{"compound": "fluorite ZrO2", "method": "SevenNet-l3i5 (machine-learned potential)", "cell volume per atom [Å³/atom]": 11.4, "experiment": "volume = 11.34 Å³/atom (diffraction)"}
{"compound": "Hf4N", "space_group": "Pm-3m", "method": "DFT-LDA", "cell volume per atom [Å³/atom]": 17.2}
{"compound": "ordered GaSb0.75P0.25", "space_group": "P-43m", "method": "GGA-PBEsol", "cell volume per atom [Å³/atom]": 26.2}
{"compound": "cubic antiperovskite Ca3AuN", "system": "+1.2% uniaxial strain parallel to [001]", "method": "r2SCAN meta-GGA", "cell volume per atom [Å³/atom]": 22.4, "experiment": "unstrained Ca3AuN (Pm-3m): volume = 22.42 Å³/atom (diffraction)"}
{"compound": "Ti4AgC2Sb", "space_group": "P-6m2", "method": "r2SCAN meta-GGA", "cell volume per atom [Å³/atom]": 14.5}
{"compound": "α-N", "space_group": "Pa-3", "system": "at 1.5 gigapascals", "method": "vdW-DF3-opt1", "cell volume per atom [Å³/atom]": 16.4}
{"compound": "Mg3N2", "space_group": "P6_3/mmc", "system": "under biaxial strain of +1% in the (0001) plane", "method": "r2SCAN meta-GGA", "cell volume per atom [Å³/atom]": 12.7}
{"compound": "Ba3Lu4O9", "space_group": "R3", "system": "-0.75% uniaxial strain parallel to [1-100]", "method": "r2SCAN meta-GGA", "cell volume per atom [Å³/atom]": 16.1, "experiment": "unstrained Ba3Lu4O9 (R3): volume = 16.24 Å³/atom (diffraction)"}
{"compound": "RbNiSbF6", "space_group": "P3", "method": "HSE06 hybrid DFT", "cell volume per atom [Å³/atom]": 18.0}
{"compound": "HfMo3C4", "space_group": "Cmmm", "method": "HSE06 hybrid DFT", "cell volume per atom [Å³/atom]": 10.6}
{"compound": "ordered Sc0.25In0.75N", "space_group": "P-43m", "method": "rSCAN", "cell volume per atom [Å³/atom]": 15.3}
{"compound": "Mo2NiAl3", "space_group": "R-3m", "method": "MS-B86bl", "cell volume per atom [Å³/atom]": 13.8}
{"compound": "MgZrCo4", "space_group": "F-43m", "method": "r2SCAN+rVV10", "cell volume per atom [Å³/atom]": 13.4}
{"compound": "MoS3", "space_group": "Imma", "method": "CHGNet 0.3.0 (machine-learned potential)", "cell volume per atom [Å³/atom]": 19.2}
{"compound": "Tl2CuSbS4", "space_group": "I-42m", "method": "WC", "cell volume per atom [Å³/atom]": 27.3}
{"compound": "Rb4Li2BiSb", "space_group": "Amm2", "system": "+1.5% uniaxial strain parallel to [001]", "method": "HSE06 hybrid DFT", "cell volume per atom [Å³/atom]": 40.9}
{"compound": "ScVB4", "space_group": "P6/mmm", "method": "MS-B86bl", "cell volume per atom [Å³/atom]": 8.9}
{"compound": "TaPd", "space_group": "P4/mmm", "method": "SevenNet-0 (machine-learned potential)", "cell volume per atom [Å³/atom]": 16.6}
{"compound": "Pd2CuIn", "space_group": "I4/mmm", "method": "SevenNet-0 (machine-learned potential)", "cell volume per atom [Å³/atom]": 15.7}
{"compound": "Ti2SiN", "space_group": "R-3m", "method": "MS-PBEl", "cell volume per atom [Å³/atom]": 12.6}
{"compound": "Si2CSn", "space_group": "Fmm2", "method": "r2SCAN meta-GGA", "cell volume per atom [Å³/atom]": 18.7}
{"compound": "CsScCdI6", "space_group": "P312", "method": "r2SCAN meta-GGA", "cell volume per atom [Å³/atom]": 48.8}
{"compound": "chalcopyrite ZnGeP2", "system": "under biaxial strain of -0.5% in the (001) plane", "method": "r2SCAN meta-GGA", "cell volume per atom [Å³/atom]": 19.8, "experiment": "unstrained ZnGeP2 (I-42d): volume = 20.05 Å³/atom (diffraction)"}
{"compound": "TiNb2WP4", "space_group": "Pmm2", "method": "r2SCAN+SOC", "cell volume per atom [Å³/atom]": 15.4}
{"compound": "NiPtAl2", "space_group": "P4/mmm", "system": "-1.6% uniaxial strain along [001]", "method": "rVV10", "cell volume per atom [Å³/atom]": 13.7}
{"compound": "K3Cu3P2", "space_group": "R-3m", "method": "r2SCAN meta-GGA", "cell volume per atom [Å³/atom]": 23.1, "experiment": "volume = 23.53 Å³/atom (diffraction)"}
{"compound": "Ti6O", "space_group": "P-31m", "system": "-1% uniaxial strain parallel to [11-20]", "method": "GFN1-xTB (tight binding)", "cell volume per atom [Å³/atom]": 15.8, "experiment": "unstrained Ti6O (P-31m): volume = 15.43 Å³/atom (diffraction)"}
{"compound": "Sn2TiSe4Te2", "space_group": "C2/m", "system": "at 1.5 gigapascals", "method": "rVV10", "cell volume per atom [Å³/atom]": 27.3}
{"compound": "NaAlSe2", "space_group": "C2/c", "system": "under biaxial strain of +0.8% in the (001) plane", "method": "GGA-PBEsol", "cell volume per atom [Å³/atom]": 24.3}
{"compound": "Sc6In2O", "space_group": "Fm-3m", "method": "MACE-MPA-0 (machine-learned potential)", "cell volume per atom [Å³/atom]": 20.4}
{"compound": "CuAgB2S4", "space_group": "I-4", "method": "r2SCANh", "cell volume per atom [Å³/atom]": 15.1}
{"compound": "BeZnSeTe", "space_group": "Pmm2", "system": "+1% uniaxial strain along [001]", "method": "rMS-RPBEl", "cell volume per atom [Å³/atom]": 23.1}